crystal	space group	case	experiment	method	remark	result
LaRhCu	Imma	gap: HSE06	-	Meep, on r2SCAN	-	mask ΔBF between two pitches 13.8 nm; photomask dense-line image contrast 92.5 %
Hf(CN2)2 (hafnium carbodiimide)	Pbcn	-	-	DFT-HSE06	-	computed smallest valence-to-conduction band separation at the same k-point 3.86 eV
Bi2WO6	Aea2	-	Bi2WO6 (orthorhombic Aurivillius, Pca21): highest zone-centre phonon = 816 cm⁻¹ (powder, 300 K, Raman)	DFT-r2SCAN	without LO-TO splitting	highest optical phonon frequency at Γ 989 cm^-1
Pm2SCl2	R-3m	-	-	rev-vdW-DF2	4f moments left out	total magnetic moment per atom 0.00 μB per atom
Sc2MgN	Pmmn	-	-	DFT-r2SCAN	-	mass density 3.06 g/cm^3; energy relative to competing phases 33 meV per atom; cohesive energy (E_coh) 4.72 eV atom⁻¹; electronic density of states at the Fermi level N(E_F) 0.44 per eV per atom
Cu2InAlS4	I-4	-	-	DFT-r2SCAN	-	r2SCAN phonon thermal conductivity in the a direction at 300 K from Boltzmann transport theory 6.49 W m⁻¹ K⁻¹; r2SCAN lattice thermal conductivity κ_L in the b direction at 300 K from the phonon Boltzmann equation 6.49 W m⁻¹ K⁻¹; lattice contribution to the c-axis thermal conductivity at 300 K from Boltzmann transport theory at the r2SCAN level 5.88 W m⁻¹ K⁻¹; MFP below which phonons contribute 50% of κ_lat at 300 K (r²SCAN, BTE) 170.5 nm; isotopically pure average lattice thermal conductivity at 300 K (r2SCAN, BTE) 6.31 W m⁻¹ K⁻¹; four-phonon (4ph) share of scattering among the phonons responsible for heat transport at 300 K from the Peierls–Boltzmann equation in r2SCAN 15.3 %
MgAg2	Cmcm	-	-	DFT-r2SCAN	-	r2SCAN square-wire resistivity ρ (w = 8 nm, T = 300 K, any SOC correction included) 13.3 μΩ cm; electron Drude lifetime τ_D at T = 300 K from r2SCAN, with spin–orbit correction if any 17.4 fs; phonon contribution to the resistivity at 77 K from Ziman's formula with the r2SCAN functional and any spin-orbit coupling (SOC) correction 0.79 μΩ cm; plasma frequency (r2SCAN, with any SOC correction) 8.18 eV; temperature coefficient of the phonon-limited resistivity at 300 K (r2SCAN, with any spin-orbit correction) 0.353 % per K; ratio of the resistivity along the least conductive direction to that along the most conductive 1.14
V3Cr2B6	Cmmm	-	-	isotropic Eliashberg theory in r2SCAN	-	superconducting critical temperature T_c (isotropic Migdal–Eliashberg, r2SCAN) 0.6 K
KInO2	R-3m	gap: own, wavelength: 589, thickness: 500	-	r2SCAN with independent particles and r2SCANh's gap, at long wavelengths	-	independent-particle refractive index in the long-wavelength limit 1.87; zero-frequency birefringence at the independent-particle level 0.073
Ba2MnSe3	Pnma	-	-	r2SCAN+rVV10	-	largest atomic magnetic moment 4.20 μ_B; saturation magnetic polarisation J_s 0.00 T; FM stabilisation energy against the most favourable competing order -39 meV per magnetic atom
Cd4ZnSe5	R3m	-	-	strained cells' levels (r2SCAN, without spin-orbit coupling)	-	electron deformation potential 4.2 eV
LiCa3Ni	P2_1/m	-	-	DFT-r2SCAN	-	shear elastic modulus 9 GPa; elastic modulus (E) 24 GPa
HfSBr	R3m	-	-	DFT (LDA)	-	shear elastic modulus 26 GPa; elastic modulus (E) 65 GPa
CaFe2O4-type BaGd2O4	-	-	-	DFT-HSE06	-	phonon mean free path at 50% cumulative lattice thermal conductivity at 300 K (BTE, HSE06) 25.4 nm; relative weight of the four-phonon channel in the scattering of phonons that carry heat, from HSE06-based Boltzmann transport at 300 K 7.3 %
MgTi2N3	P-3m1	-	-	anisotropic Eliashberg theory in r2SCAN	-	Tc within anisotropic Migdal-Eliashberg theory at the r2SCAN level 11.8 K
In4Sn3O12	P-1	-	-	DFT-HSE06	-	total magnetic moment per atom 0.00 μB per atom